Simulation summary

We ran PET-MAD-S 1.6 (machine-learned potential) on Sr4Se3Te (space group I4/mmm) and found that its modulus of rigidity (Hill average) is 27.39 GPa, its VRH-averaged elastic modulus E is 67.38 GPa, its single-crystal elastic constant C11 is 95.25 GPa, its single-crystal elastic constant C12 is 14.41 GPa, its single-crystal elastic constant C13 is 14.41 GPa and its single-crystal elastic constant C33 is 97.45 GPa.
When Hf4CO3 (space group P4/mmm) is calculated with MACE-MPA-0 (machine-learned potential), the modulus of rigidity (Hill average) is 88.66 GPa, the VRH-averaged elastic modulus E is 235.7 GPa, the single-crystal elastic constant C11 is 414.9 GPa, the single-crystal elastic constant C12 is 200.3 GPa, the single-crystal elastic constant C13 is 168.1 GPa and the single-crystal elastic constant C33 is 250.9 GPa.
When MgCu2SnSeTe3 (space group Cm) is calculated with DFT-PBEsol, the modulus of rigidity (Hill average) is 18.37 GPa, the VRH-averaged elastic modulus E is 49.25 GPa, the Poisson's ratio ν_H in the Hill approximation is 0.340, the polycrystalline longitudinal sound velocity is 3.726 km/s, the isotropic aggregate V_S is 1.833 km/s and the Θ_D (elastic) is 202.3 K.
We ran rev-vdW-DF2 on CuAgCdSnS2Te2 (space group C2) and found that its modulus of rigidity (Hill average) is 14.26 GPa, its VRH-averaged elastic modulus E is 38.82 GPa, its Poisson's ratio ν_H in the Hill approximation is 0.361, its polycrystalline longitudinal sound velocity is 3.501 km/s, its isotropic aggregate V_S is 1.632 km/s and its Θ_D (elastic) is 180.2 K.
When half-Heusler HfNiPb is calculated with PET-OMat-S (machine-learned potential), the modulus of rigidity (Hill average) is 65.78 GPa, the VRH-averaged elastic modulus E is 166.6 GPa, the single-crystal elastic constant C11 is 221.5 GPa, the single-crystal elastic constant C12 is 67.27 GPa, the single-crystal elastic constant C44 is 59.15 GPa and the Poisson's ratio ν_H in the Hill approximation is 0.266.
We ran GFN1-xTB (tight binding) on AlInGa4PAs5 (space group Pmm2) and found that its modulus of rigidity (Hill average) is 27.20 GPa, its VRH-averaged elastic modulus E is 71.18 GPa, its largest normal-mode wavenumber at the simulation cell's Brillouin-zone center is 334.6 cm-1, its E_mix (ref. In2Ga4PAs5 and Al2Ga4PAs5, both Pmm2) is -21.61 meV atom⁻¹, its Poisson's ratio ν_H in the Hill approximation is 0.308 and its Vickers hardness (empirical model) is 4.107 GPa.
We ran MACE-MPA-0 (machine-learned potential) on TiTaMnPt (space group F-43m) (remark: doubtful: the cell is unstable against strain in DFT) and found that its modulus of rigidity (Hill average) is 14.11 GPa, its VRH-averaged elastic modulus E is 41.16 GPa, its single-crystal elastic constant C11 is 168.2 GPa, its single-crystal elastic constant C12 is 166.2 GPa, its single-crystal elastic constant C44 is 42.42 GPa and its Poisson's ratio ν_H in the Hill approximation is 0.459.
When Ta2VCN2 (space group Pm) is calculated with PET-OMAD-S (machine-learned potential), the modulus of rigidity (Hill average) is 151.9 GPa, the VRH-averaged elastic modulus E is 385.5 GPa, the Poisson's ratio ν_H in the Hill approximation is 0.269, the polycrystalline longitudinal sound velocity is 6.402 km/s, the isotropic aggregate V_S is 3.601 km/s and the Θ_D (elastic) is 541.4 K.
When TiTaNb6 (space group Amm2) is calculated with SevenNet-0 (machine-learned potential), the modulus of rigidity (Hill average) is 8.68 GPa, the VRH-averaged elastic modulus E is 25.60 GPa, the Poisson's ratio ν_H in the Hill approximation is 0.474, the polycrystalline longitudinal sound velocity is 4.461 km/s, the isotropic aggregate V_S is 0.982 km/s and the Θ_D (elastic) is 127.2 K.
We ran optPBE-vdW on Ra3CaO4 (space group Cmmm) and found that its modulus of rigidity (Hill average) is 32.73 GPa, its VRH-averaged elastic modulus E is 84.53 GPa, its Poisson's ratio ν_H in the Hill approximation is 0.291, its polycrystalline longitudinal sound velocity is 3.838 km/s and its isotropic aggregate V_S is 2.083 km/s.
We ran DFT-PBEsol on LiBa2CuSb2 (space group P-6m2) and found that its modulus of rigidity (Hill average) is 28.74 GPa, its VRH-averaged elastic modulus E is 69.94 GPa, its single-crystal elastic constant C11 is 87.83 GPa, its single-crystal elastic constant C12 is 21.96 GPa and its single-crystal elastic constant C13 is 24.61 GPa.
When Fr2PI5 (space group I4mm) is calculated with PBE0, the modulus of rigidity (Hill average) is 3.85 GPa, the VRH-averaged elastic modulus E is 9.74 GPa, the single-crystal elastic constant C11 is 10.76 GPa, the single-crystal elastic constant C12 is 3.68 GPa, the single-crystal elastic constant C13 is 5.54 GPa and the single-crystal elastic constant C33 is 11.37 GPa.
We ran HSE06+D3(BJ) on Bi4S4I3Cl (space group P3m1) and found that its modulus of rigidity (Hill average) is 14.26 GPa, its VRH-averaged elastic modulus E is 36.32 GPa, its single-crystal elastic constant C11 is 66.18 GPa, its single-crystal elastic constant C12 is 22.22 GPa, its single-crystal elastic constant C13 is 13.19 GPa and its single-crystal elastic constant C33 is 30.98 GPa.
We ran PET-OMAD-S+D3(BJ) (machine-learned potential) on Li3TaSSe3 (space group R3m) (remark: doubtful: it relaxed to a cell whose proportions differ from the given one's by over 8%) and found that its modulus of rigidity (Hill average) is 4.66 GPa, its VRH-averaged elastic modulus E is 12.34 GPa, its single-crystal elastic constant C11 is 16.36 GPa, its single-crystal elastic constant C12 is 6.12 GPa, its single-crystal elastic constant C13 is 11.28 GPa and its single-crystal elastic constant C33 is 20.24 GPa.
When Sr2Pd (space group Fm-3m) is calculated with MACE-MPA-0 (machine-learned potential), the modulus of rigidity (Hill average) is 8.96 GPa, the VRH-averaged elastic modulus E is 23.95 GPa, the single-crystal elastic constant C11 is 63.09 GPa, the single-crystal elastic constant C12 is 5.23 GPa, the single-crystal elastic constant C44 is 2.93 GPa and the Poisson's ratio ν_H in the Hill approximation is 0.337.
We ran PET-OMat-S (machine-learned potential) on LaAuGe2 (space group R-3m) and found that its modulus of rigidity (Hill average) is 26.66 GPa, its VRH-averaged elastic modulus E is 71.91 GPa, its single-crystal elastic constant C11 is 136.1 GPa, its single-crystal elastic constant C12 is 71.29 GPa, its single-crystal elastic constant C13 is 47.13 GPa and its single-crystal elastic constant C33 is 116.8 GPa.
We ran DFT-PBEsol on MgCdSi2Sb2As2 (space group C2) and found that its modulus of rigidity (Hill average) is 24.53 GPa, its VRH-averaged elastic modulus E is 63.99 GPa, its largest normal-mode wavenumber at the simulation cell's Brillouin-zone center is 358.2 cm-1, its E_mix (ref. MgCdSi2As4 and MgCdSi2Sb4, both I-4) is 21.71 meV atom⁻¹, its Poisson's ratio ν_H in the Hill approximation is 0.304 and its polycrystalline longitudinal sound velocity is 4.354 km/s.
When sphalerite (zinc monosulfide) is calculated with DFT-PBEsol, the modulus of rigidity (Hill average) is 34.95 GPa, the VRH-averaged elastic modulus E is 91.38 GPa, the single-crystal elastic constant C11 is 107.2 GPa, the single-crystal elastic constant C12 is 64.97 GPa and the single-crystal elastic constant C44 is 48.98 GPa. As measured, ZnS (F-43m) has a shear modulus of 31.5 GPa (sphalerite, 298 K), a Young's modulus of 74.5 GPa (zinc blende), a C11 of 98.1 GPa (zinc blende), a C12 of 65.3 GPa (single crystal, 300 K) and a C44 of 46.1 GPa (at room temperature, on a single crystal).
When Au3AgNi2 (space group P4/mmm) is calculated with EAM (force field), the modulus of rigidity (Hill average) is 37.05 GPa, the VRH-averaged elastic modulus E is 102.2 GPa, the single-crystal elastic constant C11 is 202.9 GPa, the single-crystal elastic constant C12 is 101.2 GPa, the single-crystal elastic constant C13 is 128.4 GPa and the single-crystal elastic constant C33 is 149.3 GPa.
When NaInSTe (space group Cc) is calculated with PET-MAD-S 1.6+D3(BJ) (machine-learned potential), the modulus of rigidity (Hill average) is 7.03 GPa, the VRH-averaged elastic modulus E is 19.30 GPa, the Poisson's ratio ν_H in the Hill approximation is 0.372, the polycrystalline longitudinal sound velocity is 2.933 km/s, the isotropic aggregate V_S is 1.323 km/s and the Θ_D (elastic) is 141.8 K.
When Mg4IrPtAl2 (space group P-6m2) is calculated with PET-OMat-S (machine-learned potential), the modulus of rigidity (Hill average) is 47.33 GPa, the VRH-averaged elastic modulus E is 121.0 GPa, the single-crystal elastic constant C11 is 174.8 GPa, the single-crystal elastic constant C12 is 85.77 GPa, the single-crystal elastic constant C13 is 50.36 GPa and the single-crystal elastic constant C33 is 123.0 GPa.
We ran SevenNet-0 (machine-learned potential) on RbCdAs (space group P4/nmm) and found that its modulus of rigidity (Hill average) is 7.05 GPa, its VRH-averaged elastic modulus E is 17.63 GPa, its single-crystal elastic constant C11 is 30.96 GPa, its single-crystal elastic constant C12 is 9.48 GPa, its single-crystal elastic constant C13 is 8.69 GPa and its single-crystal elastic constant C33 is 9.61 GPa.
We ran optB88-vdW on AuIn3Sb2Te2 (space group P-4m2) and found that its modulus of rigidity (Hill average) is 14.09 GPa, its VRH-averaged elastic modulus E is 37.73 GPa, its single-crystal elastic constant C11 is 60.56 GPa, its single-crystal elastic constant C12 is 23.13 GPa, its single-crystal elastic constant C13 is 33.16 GPa and its single-crystal elastic constant C33 is 51.49 GPa.
We ran MACE-MPA-0 (machine-learned potential) on Pd2Cu3 (space group C2/m) and found that its modulus of rigidity (Hill average) is 46.17 GPa, its VRH-averaged elastic modulus E is 125.1 GPa, its Poisson's ratio ν_H in the Hill approximation is 0.354, its polycrystalline longitudinal sound velocity is 4.539 km/s, its isotropic aggregate V_S is 2.155 km/s and its Θ_D (elastic) is 303.3 K.